First-principles data

We ran r²SCAN on YAu2 (space group I4/mmm, No. 139) (remark: without LO-TO splitting) and found that its highest optical phonon frequency at Γ is 167 cm⁻¹.
Measurements on RuFeCoSi (F-43m) find a saturation moment per atom of 1.2 μB (5 K, isothermal magnetisation). We ran r²SCAN on RuFeCoSi (space group F-43m) and found that its total magnetic moment per atom is 1.25 μB/atom.